At the HSE06 hybrid DFT level, FeCoCsO$_4$ (Cm, no. 8) shows an average volume per atom of 19.9 Å3/atom.
At the r²SCAN+rVV10 level, NiP$_2$Se$_7$ (C2, no. 5) shows an average volume per atom of 23.8 Å3/atom.
At the r2SCAN meta-GGA level, Al$_3$IrMo (P-62m, no. 189) shows an average volume per atom of 14.9 Å3/atom.
At the r²SCAN+rVV10 level, Si$_2$O$_3$NH (R-3m, no. 166) shows an average volume per atom of 19.1 Å3/atom.
In the lab, PdS2 (Pbca) shows a volume of 18.99 Å³/atom (diffraction). At the r²SCAN+rVV10 level, 1T-PdS$_2$ (treated as non-magnetic) shows an average volume per atom of 17.6 Å3/atom.
According to r2SCAN meta-GGA, YPON$_2$ (Pnma, no. 62) has an average volume per atom of 9.5 Å3/atom.
At the r2SCAN meta-GGA level, Co$_4$Fe$_3$B$_3$ (P6$_3$mc, no. 186) shows an average volume per atom of 9.3 Å3/atom.
At the r2SCAN meta-GGA level, Co$_2$Cu$_8$K$_3$S$_8$ (I4/mmm, no. 139) shows an average volume per atom of 17.6 Å3/atom.